First-principles data

Cu1 Ni1 Si1 (space group F4̄3m, No. 216), neutral Si vacancy (VSi), 24-atom cell, from the pure elements / MACE-MPA-0 (machine-learned potential) / formation energy: 2.63 eV
Al1 Co1 Cu1 Mn1 (space group P4mm, No. 99) / SevenNet-l3i5 (machine-learned potential) (remark: not the ground state) / formation energy: -0.18 eV per atom
zinc-blende ZnS / PBEsol+D3(BJ) / calculated widest gap near the Fermi level: 2.396 eV / calculated gap between filled and empty levels: 2.396 eV; vs observed: band gap = 3.67 eV (zinc-blende, 298 K, direct, optical absorption)
In2AlAs2Sb (space group Imm2), (100) surface, 6.4 Å film / DFT (LDA) (remark: doubtful: the gap is so narrow that the bands may be crossed or inverted) / calculated smallest direct gap: 0.595 eV
Ga2 In1 P3 (space group P3m1, No. 156), Ti at the Ga position (TiGa) (site 1 of 2), 1 in 8 / DFT (LDA) (remark: doubtful: it includes the strain energy of another functional's geometry) / substitution energy: 0.52 eV
S2 Se2 Sn1 Ti1 (space group Cm, No. 8), freestanding sheet, 2 layers / DFT (LDA) / calculated band gap: 0.00 eV
cubic Ag2O (space group Pn-3m), N substituting for O, 1 in 8 / PBE+D3 / calculated gap between filled and empty levels: 0.000 eV
WMoSi4, (100) film, about 8 Å thick ({001} on the underlying tetragonal axes), with Ge for the outermost Si / PW91 / work function: 4.29 eV
Fe1 Ta1 (space group Pm3̄m, No. 221) / DFT (PBEsol) / Poisson's ratio (Hill average): 0.362 / longitudinal speed of sound in a polycrystal: 4.898 km/s / transverse speed of sound in a polycrystal: 2.280 km/s / elastic Debye temperature: 318.2 K
Co1 Fe7 Ni6 (space group P4/mmm, No. 123), Cu at the Ni position (CuNi) (site 2 of 3), 16.7% Cu / DFT (PBEsol) / lattice constant a: 2.468 Å / lattice constant c: 24.89 Å / mean distance from the doped site to its 12 nearest neighbours: 2.524 Å / change in volume per atom: 0.848 %
WMoS4 (space group C2/m), sheet, 2 layers / PBE0@PBE / calculated smallest direct gap: 2.853 eV; vs observed: bulk Mo0.5W0.5S2 (alloy, 2H, P63/mmc): smallest direct gap = 1.94 eV (80 K, reflectance spectroscopy)
nantokite (CuCl) / DFT (PBEsol) / volume: 18.7 Å³ per atom; vs observed: volume = 19.90 Å³/atom (diffraction)